Relaxed structures from a DFT study of Al on La's site in La2O3 (Ia-3)

They can include metastable forms and reference structures, such as a clean host or a free molecule. Learned potentials proposed many of the starting structures, and made any amorphous part.

A periodic cell (AlLa63O96, charge +2), relaxed in r2SCAN:
160
Lattice="-11.3787 -11.3787 0 -11.3787 0 -11.3787 0 -11.3787 -11.3787" pbc="T T T"
O -12.907 -12.835 -21.601
O -15.897 -15.494 -21.301
O -18.541 -18.286 -21.176
La -14.547 -17.062 -19.92
La -13.872 -11.375 -19.929
La -17.053 -14.224 -19.587
La -11.307 -8.569 -19.63
O -9.588 -10.415 -18.971
O -18.523 -15.914 -18.665
O -15.576 -12.53 -18.65
O -15.875 -18.607 -18.567
O -12.511 -12.982 -18.553
O -17.913 -20.928 -18.269
O -21.14 -18.593 -18.268
O -12.834 -9.95 -18.251
O -15.477 -15.597 -18.218
La -16.958 -22.647 -17.06
La -14.227 -19.575 -17.098
La -22.726 -17.107 -17.08
La -17.07 -17.073 -17.078
La -19.905 -14.561 -17.078
La -14.211 -13.893 -17.075
La -17.052 -11.391 -17.073
La -11.293 -11.443 -17.124
La -8.444 -8.892 -17.116
O -9.68 -12.87 -15.975
O -15.469 -21.327 -15.929
O -18.67 -18.546 -15.894
O -12.939 -15.599 -15.911
O -15.445 -9.938 -15.889
O -10.192 -9.837 -15.687
O -12.551 -18.645 -15.631
O -18.224 -15.479 -15.598
O -15.876 -12.969 -15.574
O -12.525 -7.298 -15.619
O -15.61 -18.246 -15.492
O -21.284 -15.929 -15.501
O -9.873 -15.918 -15.531
O -12.768 -12.517 -15.515
O -7.118 -10.272 -15.479
La -11.373 -14.227 -14.553
La -17.073 -19.907 -14.546
La -19.585 -17.07 -14.228
La -13.906 -17.059 -14.239
La -14.536 -11.391 -14.215
La -8.834 -11.388 -14.226
La -3.163 -11.399 -14.208
La -13.879 -5.71 -14.227
La -11.383 -19.895 -13.925
La -17.08 -14.215 -13.877
La -5.679 -14.238 -13.889
La -11.36 -8.557 -13.92
O -12.844 -21.573 -12.989
O -9.909 -18.23 -12.963
O -15.613 -15.883 -12.965
O -7.141 -12.555 -12.958
O -12.844 -10.224 -12.965
O -9.914 -6.858 -12.965
O -12.541 -15.453 -12.866
O -10.211 -12.969 -12.865
O -18.544 -12.524 -12.855
O -4.526 -9.801 -12.855
O -21.602 -12.989 -12.824
O -15.952 -9.828 -12.8
O -6.837 -7.266 -12.837
O -12.528 -4.123 -12.846
O -12.967 -18.509 -12.563
O -9.782 -9.918 -12.56
O -18.666 -15.571 -12.511
O -7.26 -15.631 -12.538
O -4.087 -12.854 -12.534
O -15.552 -12.805 -12.457
O -12.946 -7.174 -12.54
La -11.392 -22.712 -11.425
La -8.574 -19.612 -11.359
La -11.377 -17.054 -11.398
La -14.213 -14.541 -11.383
La -19.969 -13.877 -11.401
La -8.522 -13.903 -11.381
La -11.365 -11.383 -11.384
La -5.682 -11.385 -11.377
La -17.078 -11.323 -11.363
La -14.216 -8.86 -11.368
La -2.849 -8.847 -11.398
La -8.53 -8.209 -11.384
La -17.053 -5.718 -11.368
La -11.38 -5.7 -11.384
La -5.693 -5.693 -11.385
La -14.207 -3.185 -11.38
O -9.793 -15.607 -10.225
O -12.958 -12.842 -10.224
O -7.266 -9.914 -10.219
O -15.477 -7.169 -10.215
O -4.102 -7.139 -10.228
O -9.795 -4.177 -10.214
O -19.055 -10.1 -9.973
O -10.238 -18.643 -9.943
O -15.926 -15.448 -9.905
O -6.842 -12.966 -9.916
O -12.549 -9.805 -9.915
O -1.152 -9.776 -9.939
O -10.203 -7.26 -9.914
O -12.85 -15.904 -9.813
O -9.91 -12.544 -9.803
O -15.658 -10.236 -9.784
O -4.209 -10.216 -9.799
O -7.144 -6.835 -9.785
O -12.803 -4.493 -9.775
O -9.787 -0.894 -9.81
O -18.322 -12.948 -9.675
La -11.37 -14.23 -8.865
Al -20.031 -11.188 -8.921
La -5.681 -8.544 -8.865
La -11.354 -2.815 -8.872
La -17.095 -8.549 -8.799
La -8.852 -17.071 -8.549
La -13.888 -11.391 -8.537
La -8.194 -11.388 -8.537
La -8.857 -5.692 -8.55
La -3.119 -5.747 -8.541
O -7.417 -1.083 -8.321
La -11.367 -8.549 -8.214
La -5.563 -2.945 -8.179
O -15.616 -12.582 -7.254
O -9.909 -10.225 -7.276
O -12.829 -6.868 -7.288
O -1.418 -6.905 -7.313
O -7.137 -4.457 -7.25
O -10.213 -15.511 -7.161
O -12.541 -12.965 -7.154
O -4.489 -7.304 -7.15
O -10.221 -4.116 -7.154
O -6.833 -9.802 -7.149
O -12.97 -9.926 -6.859
O -9.772 -7.148 -6.86
O -4.069 -4.269 -6.859
O -7.254 -12.848 -6.846
La -14.192 -13.91 -5.668
La -11.376 -11.381 -5.693
La -8.525 -8.873 -5.701
La -2.794 -8.25 -5.698
La -11.406 -5.718 -5.719
La -5.655 -5.739 -5.676
La -8.593 -3.304 -5.64
O -9.789 -12.85 -4.527
O -7.245 -7.17 -4.525
O -1.56 -4.254 -4.542
O -10.208 -9.801 -4.239
O -6.845 -4.125 -4.237
O -4.531 -1.588 -4.234
O -12.836 -12.56 -4.1
O -7.138 -10.243 -4.1
O -4.205 -6.877 -4.121
La -11.368 -14.251 -3.188
La -5.676 -8.556 -3.179
La -8.865 -11.374 -2.864
La -8.174 -5.73 -2.814
O -4.214 -4.551 -1.585
O -6.851 -7.329 -1.447
O -9.801 -9.907 -1.211

A periodic cell (AlLa63O96, charge -2), relaxed in r2SCAN with forces of up to 0.11 eV/Å left:
160
Lattice="-11.3787 -11.3787 0 -11.3787 0 -11.3787 0 -11.3787 -11.3787" pbc="T T T"
O -12.902 -12.812 -21.578
O -15.905 -15.484 -21.294
O -18.579 -18.304 -21.143
Al -20.514 -22.093 -20.575
La -14.551 -17.061 -19.918
La -13.892 -11.352 -19.941
La -11.317 -8.575 -19.698
La -17.066 -14.222 -19.586
O -9.671 -10.363 -18.842
O -18.539 -15.896 -18.672
O -15.6 -12.526 -18.663
O -15.864 -18.591 -18.569
O -12.525 -12.966 -18.557
O -21.147 -18.569 -18.263
O -17.884 -20.862 -18.215
O -15.492 -15.587 -18.226
O -12.877 -9.937 -18.247
La -14.251 -19.581 -17.077
La -17.088 -17.085 -17.096
La -11.388 -17.05 -17.077
La -19.921 -14.554 -17.07
La -14.215 -13.872 -17.084
La -11.292 -11.423 -17.143
La -8.459 -8.901 -17.13
La -11.367 -5.718 -17.081
O -18.678 -18.526 -15.903
O -12.973 -15.582 -15.923
O -9.793 -12.871 -15.9
O -15.474 -9.928 -15.915
O -15.413 -21.287 -15.838
O -10.222 -9.822 -15.663
O -12.575 -18.614 -15.629
O -18.224 -15.473 -15.62
O -15.907 -12.961 -15.607
O -12.526 -7.282 -15.605
O -15.626 -18.208 -15.506
O -21.289 -15.902 -15.486
O -12.818 -12.505 -15.533
O -9.939 -15.944 -15.434
O -7.161 -10.233 -15.422
La -17.073 -19.921 -14.572
La -11.393 -14.209 -14.563
La -19.584 -17.062 -14.229
La -13.933 -17.032 -14.237
La -14.557 -11.382 -14.215
La -8.864 -11.391 -14.241
La -3.149 -11.387 -14.202
La -13.887 -5.693 -14.223
La -11.401 -19.872 -13.935
La -17.087 -14.2 -13.88
La -5.673 -14.25 -13.886
La -11.374 -8.545 -13.912
O -12.845 -21.515 -12.974
O -15.642 -15.892 -12.95
O -7.158 -12.565 -12.975
O -18.538 -12.484 -12.98
O -12.841 -10.217 -12.969
O -9.922 -6.851 -12.969
O -9.943 -18.232 -12.929
O -12.598 -15.426 -12.859
O -10.234 -12.967 -12.838
O -21.582 -12.928 -12.819
O -15.917 -9.815 -12.826
O -4.565 -9.811 -12.846
O -6.841 -7.264 -12.838
O -12.534 -4.106 -12.834
O -12.998 -18.471 -12.567
O -18.687 -15.587 -12.568
O -9.797 -9.913 -12.558
O -7.277 -15.63 -12.507
O -15.494 -12.827 -12.538
O -4.109 -12.849 -12.492
O -12.956 -7.156 -12.536
La -11.343 -22.62 -11.364
La -11.402 -17.007 -11.409
La -8.537 -13.89 -11.385
La -11.385 -11.376 -11.385
La -5.705 -11.375 -11.387
La -14.251 -8.868 -11.376
La -2.895 -8.817 -11.409
La -8.534 -8.193 -11.391
La -17.089 -5.742 -11.36
La -11.373 -5.675 -11.376
La -14.198 -3.161 -11.364
La -8.689 -19.656 -11.277
La -14.271 -14.539 -11.348
La -19.861 -13.846 -11.334
La -17.125 -11.437 -11.284
La -5.722 -5.636 -11.342
O -9.802 -15.556 -10.227
O -17.897 -13.322 -10.179
O -12.967 -12.828 -10.219
O -7.306 -9.913 -10.225
O -15.491 -7.162 -10.217
O -4.15 -7.149 -10.223
O -9.782 -4.19 -10.221
O -10.304 -18.494 -9.923
O -15.846 -15.564 -9.875
O -6.861 -12.964 -9.912
O -18.885 -10.172 -9.908
O -12.546 -9.787 -9.922
O -1.329 -9.722 -9.928
O -10.229 -7.266 -9.923
O -12.839 -15.883 -9.792
O -9.924 -12.52 -9.799
O -15.63 -10.229 -9.781
O -4.279 -10.228 -9.797
O -7.18 -6.846 -9.796
O -12.807 -4.49 -9.784
O -9.7 -1.017 -9.675
La -11.387 -14.215 -8.865
La -5.7 -8.526 -8.873
La -11.309 -2.781 -8.872
La -17.12 -8.6 -8.795
La -8.886 -17.059 -8.55
La -13.901 -11.381 -8.527
La -8.211 -11.379 -8.536
La -8.874 -5.676 -8.528
La -3.164 -5.699 -8.527
La -11.389 -8.526 -8.209
La -5.71 -2.819 -8.162
O -15.554 -12.533 -7.269
O -9.921 -10.216 -7.295
O -12.834 -6.844 -7.285
O -1.452 -6.84 -7.256
O -7.156 -4.604 -7.265
O -10.226 -15.489 -7.155
O -12.525 -12.955 -7.153
O -6.856 -9.795 -7.164
O -10.235 -4.097 -7.162
O -4.513 -7.313 -7.145
O -12.968 -9.906 -6.856
O -9.802 -7.146 -6.852
O -7.274 -12.841 -6.846
O -4.085 -4.249 -6.817
O -7.009 -1.7 -6.511
La -14.214 -13.901 -5.675
La -11.386 -11.373 -5.693
La -5.689 -11.371 -5.696
La -8.537 -8.856 -5.699
La -2.803 -8.227 -5.706
La -5.672 -5.71 -5.674
La -8.491 -3.202 -5.663
La -5.685 -0.013 -5.694
O -9.799 -12.844 -4.543
O -7.274 -7.178 -4.514
O -1.561 -4.232 -4.519
O -10.242 -9.766 -4.279
O -6.828 -4.181 -4.17
O -4.459 -1.612 -4.17
O -12.81 -12.536 -4.094
O -7.154 -10.224 -4.135
O -4.208 -6.879 -4.093
La -5.697 -8.555 -3.151
La -11.361 -14.212 -3.148
La -8.876 -11.366 -2.859
La -8.205 -5.733 -2.807
O -4.218 -4.552 -1.56
O -6.851 -7.323 -1.431
O -9.796 -9.867 -1.308

A periodic cell (AlLa63O96, charge -1, atomic moments summing to 0.4 μB), relaxed in r2SCAN:
160
Lattice="-11.3787 -11.3787 0 -11.3787 0 -11.3787 0 -11.3787 -11.3787" pbc="T T T"
O -12.889 -12.809 -21.596
O -15.905 -15.485 -21.294
O -18.565 -18.291 -21.154
Al -20.403 -22.199 -20.478
La -14.545 -17.062 -19.917
La -13.89 -11.36 -19.935
La -11.346 -8.534 -19.661
La -17.063 -14.217 -19.588
O -9.68 -10.326 -18.895
O -18.53 -15.898 -18.671
O -15.597 -12.523 -18.663
O -15.869 -18.599 -18.568
O -12.521 -12.964 -18.561
O -21.154 -18.559 -18.264
O -12.876 -9.93 -18.251
O -17.925 -20.879 -18.249
O -15.486 -15.588 -18.23
La -14.24 -19.581 -17.077
La -17.077 -17.077 -17.09
La -11.386 -17.053 -17.075
La -19.91 -14.551 -17.071
La -14.219 -13.874 -17.086
La -11.311 -11.424 -17.12
La -8.456 -8.882 -17.113
La -11.365 -5.707 -17.072
O -18.671 -18.524 -15.909
O -12.971 -15.58 -15.921
O -9.797 -12.86 -15.903
O -15.474 -9.924 -15.913
O -15.422 -21.281 -15.849
O -10.224 -9.818 -15.673
O -12.563 -18.624 -15.62
O -18.219 -15.475 -15.619
O -15.899 -12.963 -15.605
O -12.53 -7.277 -15.605
O -15.619 -18.21 -15.504
O -21.287 -15.903 -15.489
O -12.813 -12.5 -15.536
O -9.932 -15.94 -15.44
O -7.16 -10.222 -15.431
La -17.068 -19.919 -14.563
La -11.383 -14.216 -14.562
La -19.579 -17.066 -14.231
La -13.923 -17.036 -14.237
La -14.558 -11.376 -14.218
La -8.86 -11.383 -14.238
La -3.16 -11.384 -14.213
La -13.887 -5.694 -14.218
La -11.391 -19.876 -13.927
La -17.083 -14.202 -13.89
La -5.674 -14.239 -13.889
La -11.374 -8.546 -13.91
O -12.828 -21.547 -12.965
O -15.634 -15.888 -12.958
O -7.155 -12.556 -12.973
O -18.54 -12.49 -12.98
O -12.845 -10.218 -12.97
O -9.921 -6.848 -12.971
O -9.926 -18.236 -12.928
O -12.583 -15.438 -12.854
O -10.229 -12.964 -12.841
O -21.601 -12.921 -12.81
O -15.924 -9.812 -12.828
O -4.55 -9.803 -12.841
O -6.843 -7.263 -12.837
O -12.536 -4.101 -12.834
O -12.987 -18.49 -12.564
O -18.679 -15.587 -12.566
O -9.797 -9.911 -12.56
O -7.27 -15.625 -12.511
O -15.504 -12.818 -12.528
O -4.1 -12.848 -12.501
O -12.954 -7.155 -12.535
La -11.356 -22.646 -11.386
La -11.399 -17.015 -11.404
La -14.263 -14.538 -11.352
La -19.852 -13.86 -11.355
La -8.532 -13.889 -11.385
La -11.382 -11.372 -11.382
La -5.697 -11.379 -11.388
La -14.248 -8.866 -11.377
La -2.883 -8.828 -11.401
La -8.534 -8.197 -11.389
La -17.076 -5.724 -11.36
La -11.37 -5.677 -11.38
La -14.207 -3.163 -11.364
La -8.633 -19.614 -11.322
La -17.107 -11.439 -11.302
La -5.711 -5.648 -11.35
O -9.798 -15.572 -10.226
O -17.943 -13.274 -10.155
O -12.965 -12.829 -10.22
O -7.29 -9.913 -10.228
O -15.487 -7.158 -10.218
O -4.137 -7.154 -10.221
O -9.782 -4.177 -10.215
O -10.273 -18.544 -9.928
O -15.85 -15.552 -9.884
O -6.853 -12.962 -9.915
O -18.962 -10.139 -9.906
O -12.549 -9.78 -9.924
O -1.266 -9.739 -9.925
O -10.225 -7.261 -9.926
O -12.837 -15.889 -9.792
O -9.917 -12.522 -9.801
O -15.645 -10.224 -9.782
O -4.253 -10.225 -9.797
O -7.17 -6.849 -9.798
O -12.805 -4.487 -9.779
O -9.715 -0.973 -9.686
La -11.38 -14.21 -8.866
La -5.697 -8.531 -8.869
La -11.324 -2.805 -8.867
La -17.104 -8.575 -8.791
La -8.872 -17.05 -8.546
La -13.895 -11.375 -8.529
La -8.205 -11.375 -8.539
La -8.868 -5.683 -8.528
La -3.171 -5.692 -8.527
La -11.381 -8.527 -8.21
La -5.715 -2.812 -8.167
O -15.555 -12.531 -7.272
O -9.915 -10.215 -7.288
O -1.439 -6.861 -7.273
O -12.83 -6.844 -7.285
O -7.158 -4.594 -7.266
O -10.219 -15.488 -7.154
O -12.523 -12.952 -7.153
O -6.848 -9.796 -7.159
O -10.236 -4.098 -7.163
O -4.51 -7.309 -7.144
O -12.96 -9.905 -6.854
O -7.269 -12.839 -6.85
O -9.798 -7.147 -6.847
O -4.087 -4.246 -6.819
O -7.044 -1.665 -6.555
La -14.215 -13.899 -5.681
La -17.072 -11.386 -5.707
La -11.382 -11.371 -5.693
La -5.687 -11.374 -5.695
La -8.532 -8.856 -5.7
La -2.813 -8.226 -5.696
La -5.677 -5.707 -5.681
La -8.493 -3.19 -5.671
O -9.793 -12.844 -4.538
O -7.272 -7.173 -4.511
O -1.56 -4.233 -4.519
O -10.23 -9.77 -4.26
O -6.827 -4.169 -4.179
O -4.468 -1.605 -4.181
O -12.813 -12.536 -4.094
O -7.15 -10.221 -4.128
O -4.208 -6.875 -4.094
La -11.364 -14.213 -3.157
La -5.693 -8.551 -3.16
La -8.869 -11.368 -2.865
La -8.2 -5.715 -2.817
O -4.217 -4.548 -1.562
O -6.866 -7.329 -1.421
O -9.784 -9.877 -1.257

A periodic cell (AlLa63O96, charge +1, atomic moments summing to 0.9 μB), relaxed in r2SCAN:
160
Lattice="-11.3787 -11.3787 0 -11.3787 0 -11.3787 0 -11.3787 -11.3787" pbc="T T T"
O -12.891 -12.823 -21.595
O -15.901 -15.484 -21.299
O -18.548 -18.288 -21.166
La -14.542 -17.054 -19.917
La -13.867 -11.372 -19.919
La -17.054 -14.218 -19.582
La -11.311 -8.567 -19.608
O -9.639 -10.375 -18.912
O -18.526 -15.911 -18.663
O -15.863 -18.595 -18.568
O -15.58 -12.524 -18.65
O -12.511 -12.975 -18.545
O -21.152 -18.568 -18.251
O -17.898 -20.84 -18.214
O -15.483 -15.591 -18.216
O -12.858 -9.937 -18.238
La -17.036 -22.668 -17.099
La -14.236 -19.579 -17.091
La -22.745 -17.083 -17.074
La -17.073 -17.078 -17.079
La -19.907 -14.553 -17.069
La -14.212 -13.886 -17.071
La -17.058 -11.38 -17.068
La -11.301 -11.425 -17.118
La -8.468 -8.877 -17.101
O -15.491 -21.324 -15.934
O -18.678 -18.533 -15.883
O -12.949 -15.597 -15.906
O -9.716 -12.855 -15.95
O -15.459 -9.925 -15.895
O -10.215 -9.823 -15.666
O -12.551 -18.65 -15.614
O -18.224 -15.479 -15.604
O -15.884 -12.962 -15.584
O -12.537 -7.281 -15.613
O -15.615 -18.243 -15.49
O -21.293 -15.912 -15.492
O -9.879 -15.898 -15.534
O -12.785 -12.517 -15.509
O -7.147 -10.267 -15.467
La -17.08 -19.915 -14.557
La -11.371 -14.223 -14.555
La -19.59 -17.061 -14.219
La -13.907 -17.06 -14.233
La -14.551 -11.383 -14.204
La -8.853 -11.383 -14.219
La -3.173 -11.387 -14.222
La -13.892 -5.695 -14.223
La -11.376 -19.901 -13.905
La -17.078 -14.211 -13.881
La -5.69 -14.222 -13.894
La -11.376 -8.544 -13.911
O -12.827 -21.589 -12.962
O -15.609 -15.89 -12.957
O -12.847 -10.218 -12.961
O -9.919 -6.854 -12.961
O -9.899 -18.238 -12.942
O -12.541 -15.463 -12.857
O -10.222 -12.964 -12.85
O -18.544 -12.513 -12.932
O -7.15 -12.543 -12.949
O -4.523 -9.792 -12.854
O -21.608 -12.957 -12.812
O -15.948 -9.815 -12.816
O -6.839 -7.267 -12.835
O -12.539 -4.11 -12.84
O -12.965 -18.515 -12.555
O -9.795 -9.911 -12.55
O -18.661 -15.583 -12.529
O -7.269 -15.619 -12.539
O -15.535 -12.813 -12.477
O -4.094 -12.844 -12.536
O -12.958 -7.161 -12.536
La -11.344 -22.707 -11.377
La -11.377 -17.058 -11.39
La -14.226 -14.541 -11.373
La -19.913 -13.874 -11.372
La -8.531 -13.896 -11.376
La -11.379 -11.376 -11.377
La -5.682 -11.378 -11.376
La -14.243 -8.864 -11.371
La -2.843 -8.852 -11.389
La -8.53 -8.203 -11.382
La -17.065 -5.712 -11.366
La -11.38 -5.686 -11.38
La -5.695 -5.679 -11.377
La -14.208 -3.167 -11.373
La -8.566 -19.633 -11.325
La -17.113 -11.376 -11.324
O -9.794 -15.605 -10.219
O -12.964 -12.838 -10.22
O -7.267 -9.912 -10.222
O -15.489 -7.157 -10.213
O -4.105 -7.143 -10.225
O -9.793 -4.184 -10.209
O -18.118 -13.123 -9.977
O -10.229 -18.648 -9.93
O -15.901 -15.476 -9.889
O -6.845 -12.961 -9.913
O -12.557 -9.797 -9.913
O -1.149 -9.77 -9.92
O -10.21 -7.259 -9.915
O -12.842 -15.903 -9.806
O -9.915 -12.538 -9.795
O -19.028 -10.166 -9.842
O -15.659 -10.226 -9.781
O -4.208 -10.218 -9.796
O -7.148 -6.836 -9.784
O -12.804 -4.482 -9.779
O -9.741 -0.937 -9.712
La -11.379 -14.224 -8.861
La -5.682 -8.537 -8.867
La -11.327 -2.803 -8.863
La -17.103 -8.561 -8.791
Al -19.971 -11.283 -8.737
La -8.857 -17.065 -8.539
La -13.905 -11.384 -8.538
La -8.197 -11.38 -8.534
La -8.859 -5.684 -8.546
La -3.145 -5.71 -8.532
La -11.375 -8.539 -8.211
La -5.652 -2.865 -8.232
O -7.587 -1.049 -7.677
O -15.633 -12.55 -7.263
O -9.914 -10.22 -7.276
O -12.829 -6.858 -7.281
O -1.427 -6.89 -7.297
O -7.161 -4.457 -7.26
O -10.214 -15.497 -7.156
O -12.552 -12.959 -7.157
O -6.837 -9.795 -7.153
O -4.508 -7.285 -7.151
O -10.226 -4.11 -7.147
O -12.972 -9.92 -6.859
O -9.781 -7.144 -6.857
O -4.094 -4.243 -6.852
O -7.259 -12.842 -6.845
La -14.227 -13.898 -5.682
La -11.383 -11.378 -5.693
La -8.527 -8.864 -5.698
La -2.815 -8.229 -5.695
La -11.399 -5.708 -5.702
La -5.673 -5.697 -5.69
La -8.582 -3.224 -5.691
O -9.8 -12.847 -4.529
O -7.263 -7.15 -4.521
O -1.576 -4.234 -4.535
O -6.86 -4.089 -4.251
O -10.217 -9.791 -4.236
O -4.551 -1.575 -4.239
O -12.845 -12.546 -4.104
O -7.147 -10.224 -4.111
O -4.219 -6.857 -4.117
La -11.378 -14.23 -3.173
La -5.687 -8.544 -3.173
La -8.865 -11.378 -2.861
La -8.192 -5.708 -2.824
O -4.225 -4.537 -1.578
O -6.864 -7.325 -1.43
O -9.776 -9.905 -1.188

A periodic cell (AlLa63O96, charge +3, atomic moments summing to 0.9 μB), relaxed in r2SCAN with forces of up to 0.12 eV/Å left:
160
Lattice="-11.3787 -11.3787 0 -11.3787 0 -11.3787 0 -11.3787 -11.3787" pbc="T T T"
O -12.763 -12.842 -21.584
O -15.888 -15.494 -21.298
O -18.533 -18.318 -21.165
La -14.57 -17.091 -19.903
La -13.854 -11.379 -19.918
La -17.055 -14.217 -19.586
La -11.302 -8.57 -19.608
Al -19.365 -22.415 -19.428
O -9.619 -10.476 -18.856
O -18.521 -15.911 -18.665
O -15.569 -12.531 -18.661
O -18.283 -21.211 -18.508
O -15.935 -18.708 -18.53
O -12.515 -12.995 -18.547
O -12.849 -9.942 -18.264
O -21.166 -18.58 -18.24
O -15.469 -15.618 -18.224
La -17.06 -17.055 -17.064
La -19.912 -14.547 -17.079
La -14.209 -13.893 -17.063
La -11.292 -11.439 -17.107
La -14.201 -19.578 -17.049
La -11.361 -17.064 -17.047
La -5.675 -11.369 -17.026
La -8.513 -8.847 -17.02
O -15.482 -21.291 -15.91
O -18.642 -18.542 -15.918
O -12.943 -15.592 -15.897
O -9.752 -12.837 -15.885
O -15.451 -9.913 -15.897
O -10.215 -9.798 -15.659
O -12.517 -18.636 -15.592
O -18.228 -15.489 -15.616
O -15.882 -12.961 -15.592
O -12.543 -7.277 -15.624
O -15.593 -18.216 -15.482
O -21.299 -15.912 -15.493
O -9.88 -15.876 -15.502
O -12.801 -12.514 -15.512
O -7.137 -10.198 -15.463
La -17.043 -19.9 -14.53
La -11.362 -14.213 -14.539
La -19.598 -17.102 -14.264
La -13.89 -17.043 -14.214
La -14.535 -11.377 -14.239
La -8.844 -11.37 -14.191
La -3.175 -11.376 -14.223
La -13.899 -5.696 -14.24
La -11.355 -19.858 -13.913
La -17.053 -14.225 -13.931
La -5.683 -14.224 -13.874
La -11.393 -8.552 -13.911
O -12.798 -21.597 -12.951
O -15.611 -15.873 -12.96
O -12.865 -10.216 -12.958
O -9.931 -6.847 -12.969
O -9.885 -18.231 -12.921
O -18.553 -12.564 -12.942
O -7.129 -12.529 -12.95
O -12.542 -15.456 -12.83
O -21.637 -12.944 -12.817
O -10.207 -12.945 -12.829
O -15.99 -9.835 -12.813
O -4.49 -9.778 -12.831
O -6.85 -7.26 -12.836
O -12.534 -4.111 -12.839
O -18.678 -15.614 -12.586
O -12.947 -18.521 -12.546
O -7.256 -15.611 -12.53
O -15.561 -12.795 -12.478
O -4.061 -12.836 -12.514
O -9.804 -9.896 -12.547
O -12.975 -7.162 -12.541
La -19.982 -14.03 -11.599
La -11.425 -22.649 -11.484
La -8.572 -19.573 -11.357
La -17.063 -17.062 -11.378
La -11.39 -17.038 -11.365
La -14.228 -14.522 -11.362
La -8.525 -13.885 -11.364
La -17.076 -11.351 -11.427
La -11.37 -11.369 -11.366
La -5.674 -11.366 -11.361
La -14.232 -8.871 -11.376
La -2.852 -8.817 -11.364
La -8.53 -8.197 -11.376
La -17.063 -5.702 -11.371
La -11.4 -5.727 -11.402
La -14.215 -3.176 -11.389
O -9.791 -15.603 -10.208
O -12.964 -12.82 -10.214
O -7.255 -9.898 -10.219
O -15.507 -7.19 -10.193
O -4.097 -7.101 -10.218
O -9.839 -4.13 -10.21
O -10.221 -18.646 -9.925
O -15.997 -15.37 -9.911
O -18.542 -13.024 -9.891
O -6.833 -12.949 -9.909
O -12.565 -9.769 -9.912
O -1.121 -9.791 -9.943
O -10.209 -7.229 -9.916
O -12.871 -15.879 -9.792
O -9.908 -12.529 -9.785
O -15.671 -10.251 -9.821
O -4.187 -10.195 -9.78
O -7.146 -6.817 -9.787
O -18.881 -10.179 -9.71
O -12.843 -4.54 -9.747
O -19.74 -12.308 -9.586
La -11.373 -14.208 -8.857
La -5.683 -8.522 -8.856
La -17.058 -8.544 -8.813
La -11.459 -2.97 -8.806
La -8.854 -17.063 -8.53
La -13.891 -11.369 -8.53
La -8.192 -11.368 -8.532
La -8.848 -5.676 -8.53
La -3.168 -5.672 -8.514
La -11.373 -8.517 -8.204
La -5.682 -2.819 -8.136
O -9.908 -10.199 -7.273
O -1.437 -6.883 -7.327
O -12.84 -6.836 -7.257
O -7.156 -4.446 -7.257
O -10.212 -15.502 -7.159
O -12.541 -12.944 -7.152
O -15.61 -12.527 -7.249
O -4.511 -7.251 -7.151
O -6.83 -9.779 -7.149
O -10.214 -4.096 -7.139
O -7.379 -1.144 -7.077
O -9.769 -7.128 -6.863
O -4.144 -4.186 -6.856
O -7.253 -12.836 -6.843
O -12.958 -9.901 -6.849
La -11.379 -17.078 -5.71
La -14.213 -13.88 -5.686
La -11.376 -11.361 -5.7
La -5.671 -11.37 -5.707
La -8.524 -8.847 -5.704
La -2.816 -8.22 -5.713
La -5.689 -5.683 -5.677
La -8.538 -3.119 -5.699
O -9.797 -12.839 -4.523
O -7.265 -7.135 -4.517
O -1.584 -4.228 -4.547
O -10.207 -9.779 -4.222
O -6.848 -4.056 -4.241
O -4.534 -1.572 -4.214
O -12.847 -12.531 -4.103
O -7.14 -10.216 -4.11
O -4.219 -6.845 -4.125
La -11.402 -14.231 -3.207
La -5.69 -8.518 -3.19
La -8.854 -11.358 -2.894
La -8.195 -5.667 -2.84
O -4.208 -4.535 -1.561
O -6.858 -7.308 -1.434
O -9.754 -9.911 -1.159

A periodic cell (AlLa31O48), relaxed in r2SCAN with forces of up to 0.24 eV/Å left:
80
Lattice="0 0 -11.3787 0 11.3787 0 11.3787 0 0" pbc="T T T"
La 8.489 2.558 -11.376
La 5.628 0.035 -11.299
La 5.649 5.707 -11.347
La 8.487 8.225 -11.349
La 2.818 8.922 -11.343
O 7.262 4.272 -10.213
O 1.554 7.224 -10.222
O 9.805 9.947 -10.224
O 3.761 1.368 -10.084
O 10.192 1.629 -9.942
O 1.109 4.136 -9.937
O 6.766 7.352 -9.91
O 1.509 10.493 -9.853
O 7.104 1.182 -9.778
O 4.178 4.505 -9.793
O 9.915 6.922 -9.769
O 4.156 10.131 -9.569
Al 2.859 0.097 -9.12
La 0.016 8.585 -8.874
La 5.651 2.847 -8.809
La 8.867 0.019 -8.542
La 2.483 5.707 -8.545
La 8.191 5.731 -8.519
La 0.105 2.773 -8.25
La 5.587 8.637 -8.121
O 1.963 0.953 -7.76
O 9.95 4.482 -7.333
O 4.186 6.827 -7.296
O 7.19 10.242 -7.288
O 6.904 4.164 -7.199
O 1.107 7.26 -7.177
O 10.217 9.784 -7.176
O 9.924 1.433 -6.879
O 4.897 1.864 -6.892
O 1.613 4.159 -6.888
O 7.22 7.187 -6.838
O 4.366 9.698 -6.422
La 2.949 2.437 -5.79
La 5.724 0.01 -5.683
La 8.538 3.15 -5.734
La 5.663 5.662 -5.71
La 11.371 5.653 -5.727
La 2.855 8.175 -5.662
La 8.517 8.856 -5.689
La 0.051 11.286 -5.718
O 4.065 4.185 -4.529
O 9.794 7.145 -4.547
O 1.571 9.877 -4.502
O 7.359 1.466 -4.439
O 1.163 1.54 -4.338
O 10.179 4.103 -4.266
O 4.521 7.199 -4.178
O 6.928 9.775 -4.153
O 4.228 1.137 -4.057
O 7.141 4.518 -4.141
O 1.432 6.804 -4.084
O 9.969 10.252 -4.147
La 5.678 2.839 -3.184
La 11.371 8.503 -3.166
La 2.512 0.002 -2.87
La 8.822 5.705 -2.869
La 3.162 5.667 -2.832
La 8.195 11.364 -2.807
La 11.36 2.859 -2.579
La 5.657 8.539 -2.512
O 9.882 1.215 -1.609
O 1.417 4.527 -1.576
O 7.117 6.868 -1.577
O 10.166 7.289 -1.462
O 4.204 10.235 -1.493
O 6.762 1.563 -1.398
O 4.507 4.092 -1.446
O 1.151 9.77 -1.436
O 1.546 1.481 -1.24
O 9.768 4.247 -1.191
O 4.073 7.188 -1.116
O 7.177 9.941 -1.048
La 11.337 0.046 -0.056
La 2.786 3.172 0.001
La 11.338 5.715 -0.013
